GaAl3PSb2As (Pm) by r2SCAN+D3(BJ)-ATM -> calculated band gap 1.08 eV
Al4HfTiC5 (R3m) by DFT-PBE -> calculated band gap 0.00 eV
Ba2ZrTiSe6 (Pmm2, #25) by DFT (LDA) -> calculated band gap 0.00 eV
WMoSe2Te2 (P3m1), +1.5% uniaxial strain along [11-20], other dimensions held by DFT (LDA) -> calculated band gap 0.50 eV
WTe2, nanosheet by HSEsol -> calculated band gap 1.70 eV
Pb2MgS2Se (P-3m1, #164), (0001) in-plane biaxial strain of +2% by GW (G0W0 from LDA) -> calculated band gap 1.15 eV
Ga8P7As (R3), +2% biaxial strain in the (0001) plane by HSE06@PBE (remark: doubtful: the step to a band edge, which was taken from another method's bands, may not hold here) -> calculated band gap 0.00 eV
WTiS3Se (P3m1, #156) by rev-vdW-DF2 -> calculated band gap 0.00 eV
WMoSe4 (P-6m2, #187), (0001) in-plane biaxial strain of +1.5% by GW (G0W0 from PBE) -> calculated band gap 1.16 eV; vs experiment: Mo0.5W0.5Se2 (monolayer, P63/mmc): optical gap = 1.63 eV (monolayer, 12 K, photoluminescence)
As3Sb (Pm, #6), uniaxial ε_[001] = +1.6%, ε⊥ = 0 by PBEsol+D3(BJ) -> calculated band gap 0.00 eV
KBiF6 (P42/mcm), at 4 GPa by HSE06@PBE -> calculated band gap 5.28 eV
GaBN2 (Aem2, #39) by vdW-DF-C09 -> calculated band gap 2.68 eV
Sr2ZrPbO6 (P4/mmm) by AM05 -> calculated band gap 1.81 eV
Mg2CdZnO4 (Amm2) by DFT-HSE06 -> calculated band gap 2.97 eV
Mg2CdZn2O5 (R3m, #160), uniaxially strained by -1.5% along [0001] by DFT-HSE06 -> calculated band gap 2.12 eV
TiSeS (P-3m1, #164), uniaxially strained by +0.8% along [11-20] by PBE+D3(BJ) -> calculated band gap 0.00 eV
Co2NiSi6 (I4/mmm, #139), (110) in-plane biaxial strain of +1.6% by DFT-PBEsol -> calculated band gap 0.00 eV
cuprite (Cu2O) by DFT-HSE06 -> calculated band gap 1.95 eV; vs experiment: band gap = 2.2 eV (cuprite)
AuCuCl2 (P3m1, #156) by PBEsol0 -> calculated band gap 1.57 eV
Pb2SeTe (P3m1) by DFT-PBEsol -> calculated band gap 0.81 eV; vs experiment: PbSe0.5Te0.5 (alloy, Fm-3m): band gap = 0.3 eV (300 K, optical gap)
ScGe2NbO6 (Amm2, #38), (001) in-plane biaxial strain of -3% by GW (G0W0 from PBE) -> calculated band gap 4.18 eV
ScGeBi3Se7 (P3m1, #156) by HSEsol -> calculated band gap 1.06 eV
TiGe (P4/nmm, #129) by rSCAN -> calculated band gap 0.00 eV
Hg2PI (R3m, #160) by r2SCAN+D4 -> calculated band gap 0.00 eV
W2Se3Te (P3m1), -0.5% biaxial strain in the (0001) plane by DFT-r2SCAN -> calculated band gap 0.99 eV
Ge2Si3 (C2/m, #12) by TASK -> calculated band gap 1.01 eV
GaB2N3 (R32, #155) by HSE06@PBE -> calculated band gap 2.04 eV
2H-AuAlO2 (P63/mmc, #194) by HSE06@PBE -> calculated band gap 1.54 eV
AuGaAl (R-3m, #166) by LAK -> calculated band gap 0.00 eV
HfTiO4 (P-4m2), on the lattice of HfZrO4 by DFT-HSE06 -> calculated band gap 3.58 eV; vs experiment: HfTiO4 (orthorhombic, Pbcn): optical gap = 3.42 eV (film, annealed, indirect allowed transition, XPS Hf:Ti 0.38:0.62, optical absorption)
Pb2SSe (R-3m, #166) by DFT-HSE06 -> calculated band gap 0.74 eV; vs experiment: PbS0.5Se0.5 (alloy, Fm-3m): band gap = 0.33 eV (300 K)
ScGaN2 (P3m1, #156) by GW (G0W0 from PBE) -> calculated band gap 2.76 eV